Computed values

BiTeI, freestanding sheet, +1.5% in-plane biaxial strain by DFT-PBE → average nearest-neighbor distance 3.156 angstrom, thickness d from the bottommost to the topmost atom 3.709 angstrom, shortest I–X distance (X in the first shell) 3.296 angstrom, longest center-to-vertex distance in the I coordination polyhedron 3.296 angstrom
trigonal YSc₂N₃ (space group P3̄m1) by DFT-PBE → formation enthalpy -1.8 eV atom⁻¹
rhombohedral Pb₄ZrO₆ (space group R3̄c), at the lattice parameters of Ba₄ZrO₆ by DFT-PBEsol → average nearest-neighbor distance 2.310 angstrom, Pb-site bond distance averaged over the first neighbor shell 2.838 angstrom
cubic Sr₃AsSb (space group Pm3̄m), 1.5 GPa by BLYP (remark: doubtful: the gap is so narrow that the bands may be inverted) → CBM effective mass 0.03 mₑ
tetragonal GeSc₂Te₄ (space group I4̄m2) by SevenNet-l3i5 (machine-learned potential) → atomic volume 29 Å³ per atom
rhombohedral InGa₄AlP₆ (space group R3), (0001)-plane biaxial strain: +2%, cell clamped out of plane by r2SCAN+D3(BJ) → static dielectric constant ε0 11
tetragonal BaSrZr₂O₆ (space group P4/mmm) by DFT-PBEsol → formation enthalpy -3.4 eV atom⁻¹
BiCl3, sheet by PBE0@PBE → EA 3.7 eV
MgZn4O5 (space group R3m) by rigid-ion Morse (force field) → atomic volume 12 Å³ per atom
trigonal ordered In₀.₅Ga₀.₅N (space group P3m1), uniaxial strain ε = -1.5% along [11̄00] by GFN1-xTB (tight binding) → ΔE vs. the undeformed cell 1.077 meV atom⁻¹, applied uniaxial stress (σ > 0 for tension) -1.560 GPa
orthorhombic CoAuSn₈ (space group C222), uniaxial strain ε = -3% along [100] by LDA (VWN) → calculated Eg 0.0 eV
monoclinic SnSSe (space group P2/m), uniaxial strain ε = +3% along [001] by PBE+D3(BJ) (remark: without LO-TO splitting) → ω_max(Γ) 296 cm⁻¹
Ge2SSe, sheet, +1.2% biaxial strain in its plane by DFT-PBEsol → EA 3.4 eV
monoclinic ZrPtSe₄ (space group P2/m) by rVV10 → formation enthalpy -0.7 eV atom⁻¹
Cu2GaAlS4 (space group I-4) by PET-OMat-S+D3(BJ) (machine-learned potential) → formation enthalpy -0.8 eV atom⁻¹
monoclinic PbGe₃Se₄ (space group Pm), ε_biax = -1.5% in the (001) plane by GLLB-SC → calculated direct gap Eg,dir 1.338 eV
A15 Cr₃Si by DFT-PBE → D(EF) 0.724 states/eV per atom, arithmetic mean of the Voigt and Reuss shear moduli 155.9 GPa, modulus of elasticity (Hill average) 386.2 GPa, C11 481.3 GPa, C12 129.1 GPa, C44 143.7 GPa [expt.: shear modulus = 137 GPa, Young's modulus = 350 GPa, C11 = 416 GPa, C12 = 98.7 GPa, C44 = 128.7 GPa (single crystal, ultrasonic wave speeds)]
orthorhombic Ta₂VC₃ (space group Immm) by DFT-PBEsol → atomic volume 10 Å³ per atom
orthorhombic IrPdSi₂ (space group Pmn2₁), ε_biax = +3% in the (001) plane by PET-MAD-S 1.6 (machine-learned potential) → atomic volume 15 Å³ per atom
Pt (space group Im-3m) by EAM (force field) → atomic volume 15 Å³ per atom [expt.: Pt (Fm-3m): volume = 15.09 Å³/atom (diffraction)]
B2 ErZn (space group Pm-3m), +2% uniaxial strain along [110], other dimensions held by DFT-PBE → calculated Eg 0.0 eV
NiAs-type TiS by DFT (LDA) → atomic volume 14 Å³ per atom [expt.: volume = 15.18 Å³/atom (diffraction)]
hexagonal LiZnSb (space group P6₃mc), uniaxial strain ε = -1.2% along [010] by PET-OMat-S (machine-learned potential) → atomic volume 21 Å³ per atom
Hf3ZrO8 (space group P1) by SevenNet-0 (machine-learned potential) → arithmetic mean of the Voigt and Reuss shear moduli 87.11 GPa, modulus of elasticity (Hill average) 222.6 GPa, VRH Poisson's ratio 0.278, aggregate compressional wave velocity VP 5.648 km/s, transverse elastic wave velocity in the polycrystal 3.134 km/s, θD from the mean sound velocity 456.8 K
alpha-Ga₂O₃ by DFT (LDA) → atomic volume 9 Å³ per atom [expt.: Ga2O3 (C2/m): volume = 10.44 Å³/atom (273 K, diffraction)]
monoclinic ZnCuSn₂O₆ (space group Cm) by MACE-MPA-0+D3(BJ) (machine-learned potential) (remark: doubtful: it relaxed to a cell whose proportions differ from the given one's by over 8%) → wavenumber of the lowest-lying optical phonon at the Brillouin zone centre (negative if imaginary) 88.98 cm⁻¹
TaInPBr, freestanding sheet, at the lattice parameters of TaInPI by DFT-PBE → average nearest-neighbor distance 2.595 angstrom, thickness d from the bottommost to the topmost atom 5.921 angstrom, mean bond length between the Br site and its 3 nearest neighbours 2.732 angstrom
orthorhombic AgInAsCl (space group I2₁2₁2₁), ε_biax = +2% in the (001) plane by optB88-vdW → atomic volume 29 Å³ per atom
AlN, freestanding sheet, -0.8% in-plane biaxial strain by rev-vdW-DF2 → ionisation energy 5.5 eV
monoclinic TiPd₃Si₃Ge (space group Pm) by vdW-DF-cx → atomic volume 15 Å³ per atom
MgZnO2 (space group I-42d), +0.5% biaxial strain in the (100) plane by rigid-ion Morse (force field) → ΔE vs. the undeformed cell 0.123 meV atom⁻¹, average in-plane stress (tensile positive) 0.329 GPa
rhombohedral PtSiCSn (space group R3m) by optB88-vdW → wavenumber of the lowest-lying optical phonon at the Brillouin zone centre (negative if imaginary) 78.55 cm⁻¹